Calculated properties

## lanthanum silver oxide (LaAgO2) [I41/amd]
r2SCAN results
mean atomic volume: 16.7 Å³ per atom

## YAg2Cd intermetallic [Fm-3m]
r2SCAN results
magnetization M: 0.00 μ_B/atom

## Pa2Ga intermetallic [I4/mcm]
PBE, from the Fermi surface results
direction-averaged plasma frequency: 3.54 eV

## barium antimonide (Ba2Sb3) [Immm]
r²SCAN+rVV10, for the best-conducting or the mean polarisation results
remark: above a zero of ε1 at 1.07 eV that is too damped to count
lowest plasmon excitation energy (polarization-averaged or polarized along the best-conducting direction): 10.90 eV

## AgReO4 [I-42d]
a learned potential, harmonic, on a structure that the potential relaxed and DFT didn't results
lowest Γ-point optical phonon frequency from a machine-learned potential (negative if imaginary): -24 cm⁻¹
ω_max(Γ) (MLIP, no LO-TO splitting): 994 cm⁻¹
phonon ω_min over cell-doubling q (ML potential, < 0 if imaginary): 15 cm⁻¹
maximum phonon frequency (machine-learning potential): 995 cm⁻¹
expt.: AgReO4 (I41/a): highest zone-centre phonon = 943 cm⁻¹ (powder, Raman)

## thallium niobium fluoride (TlNbF6) [R-3]
r²SCAN+rVV10 results
volumetric mass density: 5.54 g/cm3
formation energy with respect to competing phases: -47 meV per atom
E_coh per atom: 4.92 eV atom⁻¹

## BiCd4O(BO3)3 [Cm]
HSE06 results
magnetization M: 0.00 μ_B/atom

## nickel hafnium sulfide (NiHfS2) [P3m1]
HSE06 results
computed energy gap: 0.68 eV

## RbCaBr3 [Pm-3m]
r²SCAN+rVV10 results
remark: without LO-TO splitting
ω_max(Γ): 227 cm⁻¹

## lithium nickel oxide (LiNi2O4) [Imma]
derived from harmonic phonons (r²SCAN+U, with PBEsol+U's Born charges) results
r2SCAN+U lattice heat capacity per unit volume at 298 K in the harmonic approximation: 3.06 MJ/(m³·K)

## NaPd2 [P6/mmm]
r2SCAN results
magnetization M: 0.00 μ_B/atom

## SrN2 [I4/mmm]
r2SCAN results
computed energy gap: 0.00 eV

## silver scandium selenide (AgScSe2) [P-421m]
r2SCAN results
volumetric mass density: 5.88 g/cm3
formation energy with respect to competing phases: 35 meV per atom
E_coh per atom: 4.23 eV atom⁻¹
expt.: AgScSe2 (orthorhombic, AgErSe2 type, P212121): density = 5.33 g/cm³ (X-ray density)

## lithium beryllium gallium sulfide (LiBe2GaS4) [I-42m]
r2SCAN results
high-frequency dielectric constant: 4.89
frequency of the lowest-lying optic mode at the zone centre: 170 cm⁻¹
highest zone-centre vibrational frequency including the LO shift: 608 cm⁻¹
mean polar phonon frequency: 324 cm⁻¹

## Rb2MgGeBr6 [P21]
HSE06 results
computed direct gap Eg^dir: 3.24 eV

## AsSeI [P3m1]
r2SCAN results
mean atomic volume: 30.1 Å³ per atom
expt.: AsSeI (P21/c): volume = 30.09 Å³/atom (diffraction)